Calculated properties

At the PBE level, rhombohedral ordered Sn₀.₁Si₀.₉ (space group R3m) shows a volume per atom of 22 Å³ per atom.

At the SCAN level, rhombohedral AlBSb₂ (space group R3m) shows a volume per atom of 24 Å³ per atom.

At the PBE+D3 level, rhombohedral ordered InP₀.₈As₀.₂ (space group R3m) (biaxial ε∥ = +1.5%, (0001) plane) shows a volume per atom of 27 Å³ per atom.

At the MACE-MPA-0 (machine-learned potential) level, tetragonal barium iron niobate (space group P4/mmm) (P4/mmm symmetry prior to optimization) (remark: not the ground state) shows a volume per atom of 14 Å³ per atom.

According to MACE-MPA-0 (machine-learned potential), triclinic Ge₂BiSbTe₅ (space group P1) (P1 atomic arrangement with 44% mixed pairs) has a volume per atom of 33 Å³ per atom.

According to rev-vdW-DF2, SnGeSeTe (space group Pm) (+1.6% uniaxial strain along [010]) has a volume per atom of 28 Å³ per atom.

At the r2SCAN level, monoclinic NbRuO₄ (space group P2₁/c) shows a volume per atom of 11 Å³ per atom.

At the PET-OMat-S (machine-learned potential) level, ferroelectric lithium niobate (biaxial ε∥ = -1%, (101̄0) plane) shows a volume per atom of 11 Å³ per atom. In experiments on unstrained LiNbO3 (R3c), the volume is 10.63 Å³/atom (293 K, diffraction).

At the PET-MAD-S 1.6 (machine-learned potential) level, Ti2SiGe3 (space group C2) (-1% uniaxial strain along [001]) shows a volume per atom of 15 Å³ per atom.

According to PET-OMAD-S (machine-learned potential), Ba2PbSnO6 (space group P4/mmm) (+1% uniaxial strain along [110]) has a volume per atom of 15 Å³ per atom.

According to PBEsol, NaCl-type strontium telluride (biaxial ε∥ = +1.5%, (001) plane) has a volume per atom of 37 Å³ per atom.

According to Tersoff (force field), zinc-blende GaN (space group F-43m) (-1.2% biaxial strain in the (110) plane) has a volume per atom of 11 Å³ per atom. Measurements on unstrained GaN (P63mc) find a volume of 11.52 Å³/atom (diffraction).

According to GFN1-xTB (tight binding), orthorhombic ordered Ge₀.₆₂₅Si₀.₃₇₅ (space group Pmm2) (+0.75% [100] uniaxial strain) has a volume per atom of 24 Å³ per atom.

According to rigid-ion Morse (force field), orthorhombic Li₈SiGeO₈ (space group Amm2) (-0.8% [010] uniaxial strain) has a volume per atom of 9 Å³ per atom.

At the PW91 level, rhombohedral ordered Sn₀.₄Ge₀.₂Si₀.₄ (space group R3m) shows a volume per atom of 28 Å³ per atom.

According to MACE-MPA-0 (machine-learned potential), hexagonal titanium phosphide (space group P6₃/mmc) has a volume per atom of 15 Å³ per atom.

According to MACE-MPA-0+D3(BJ) (machine-learned potential), tetragonal ZrHfPb₂O₆ (space group I4mm) has a volume per atom of 15 Å³ per atom.

At the PBEsol level, monoclinic AuSbV₂O₇ (space group C2) (biaxial ε∥ = +1.5%, (001) plane) shows a volume per atom of 15 Å³ per atom.

According to PET-OMat-S (machine-learned potential), ZnSnCTe (space group I212121) (+2% biaxial strain in the (001) plane) has a volume per atom of 23 Å³ per atom.

At the rigid-ion Morse (force field) level, cubic perovskite barium zirconate (external pressure of 4.5 GPa) shows a volume per atom of 14 Å³ per atom. When BaZrO3 (Pm-3m) at ambient pressure is measured, the volume is 14.73 Å³/atom (diffraction).

At the LDA level, tetragonal ordered Al₀.₇₅In₀.₂₅ (space group I4/mmm) shows a volume per atom of 18 Å³ per atom.

At the PET-OMat-S (machine-learned potential) level, hexagonal manganese telluride (space group P6₃/mmc) (remark: doubtful: it relaxed to a cell whose proportions differ from the given one's by over 8%) shows a volume per atom of 23 Å³ per atom. Experimentally, MnTe (P63/mmc) has a volume of 25.20 Å³/atom (diffraction).

At the PBE+U level, NaPVO4 (space group C2/c) shows a volume per atom of 14 Å³ per atom.

At the PET-OMat-S (machine-learned potential) level, rhombohedral K₂Rb₂PCl (space group R3̄m) shows a volume per atom of 43 Å³ per atom.

According to PET-OMAD-S (machine-learned potential), epsilon-TiH2 (space group I4/mmm) has a volume per atom of 7 Å³ per atom. Measurements on it find a volume of 7.25 Å³/atom (diffraction).

At the r2SCAN level, hexagonal Zr₃C₂ (space group P6₃/mmc) shows a volume per atom of 16 Å³ per atom.

According to EAM (force field), trigonal NiPt₂Fe (space group P3m1) has a volume per atom of 13 Å³ per atom.

At the PBE+D3 level, InGaAsSb (space group Pmm2) (+2.4% biaxial strain in the (100) plane) shows a volume per atom of 30 Å³ per atom.

At the r2SCAN level, rhombohedral ZrHfCN (space group R3m) shows a volume per atom of 12 Å³ per atom.

According to MACE-MPA-0 (machine-learned potential), ZrNbF6 (space group I4/mmm) has a volume per atom of 19 Å³ per atom.

At the rVV10 level, rhombohedral In₂B₃N₃As₂ (space group R3m) (external pressure of 6 GPa) shows a volume per atom of 13 Å³ per atom.

At the PBE level, tetragonal SnPb₄S₅ (space group I4/mmm) (external pressure of 4 GPa) shows a volume per atom of 25 Å³ per atom.